Calculated properties

BaNiGa2 (R-3m), on the lattice of BaIrGa2 by GGA-PBEsol -> density of states within about 0.2 eV of the Fermi level 0.792 states/eV per atom, mean Fermi velocity 4.115 10⁵ m/s, Drude plasma energy (mean over directions) 4.472 eV, Drude plasma energy (in the basal plane) 5.089 eV, Drude plasma energy (along c) 2.867 eV, resistivity times mean free path, ρλ (mean over directions) 12.72 10⁻¹⁶ Ω m²
tetragonal BaSrSb (P4/nmm) by LDA -> calculated band gap 0.00 eV
tetragonal tungsten(VI) oxide (P4/ncc), -3% uniaxial deformation along [110] by GGA-PBEsol (remark: without LO-TO splitting) -> highest zone-center phonon frequency 1064 cm-1
orthorhombic Bi2OTe2 (Cmc21) by HSE -> calculated smallest direct gap 1.340 eV
orthorhombic Y2PtP (Amm2) by BEEF-vdW -> formation energy -1.32 eV/atom
trigonal HfZrSnTe6 (P312) by HSE06+D3(BJ) -> density of states within about 0.2 eV of the Fermi level 0.371 states/eV per atom, shear modulus (Hill average) 20.35 GPa, Young's modulus (Hill average) 52.05 GPa, elastic constant C11 73.61 GPa, elastic constant C12 26.24 GPa, elastic constant C13 26.00 GPa
ScInAuAl (Pmmm) by GGA-PBEsol -> formation energy -0.52 eV/atom
cubic MgTiF6 (magnesium hexafluorotitanate) (Fm-3m) by SCAN -> calculated smallest direct gap 5.264 eV
orthorhombic Ta2NbV3Mn6 (Cmmm), +3% isotropic strain within the (010) plane by BLYP -> density of states within about 0.4 eV of the Fermi level 0.577 states/eV per atom
ScAlN2 (R3m), +3% biaxial strain in the (0001) plane by GGA-PBEsol -> energy relative to the unstrained cell 21.07 meV/atom, mean in-plane stress, positive in tension 8.828 GPa
orthorhombic SrSi2 (strontium disilicide) (Pnma) by GGA-PBEsol -> hole mass (harmonic mean over directions) 0.301 m_e, shear modulus (Hill average) 24.68 GPa, Young's modulus (Hill average) 61.27 GPa, highest zone-centre vibration of the computed cell 487.2 cm⁻¹, Poisson's ratio (Hill average) 0.241, longitudinal speed of sound in a polycrystal 4.725 km/s; vs experimental value: SrSi2 (P4132): hole mass 0.171 m_e (single crystal, Shubnikov-de Haas)
hexagonal Ni2Si3 (P63/mmc), in the unit cell of Pt2Si3 by GGA-PBEsol -> lowest optical phonon at the zone centre (negative if imaginary) 50.11 cm⁻¹
BaPt (P63/mmc) by r²SCAN (remark: without LO-TO splitting) -> highest zone-center phonon frequency 143 cm-1
tetragonal Zn3S2Te (I-4m2), +2.4% isotropic strain within the (001) plane by HSE -> volume 23.1 Å³/atom
NaN3 (I4/mcm) by r2SCAN+D3(BJ) -> calculated smallest direct gap 4.140 eV
InGa6P7 (R3m), +1% biaxial strain in the (0001) plane by r²SCAN -> lowest optical phonon at the zone centre (negative if imaginary) 42.22 cm⁻¹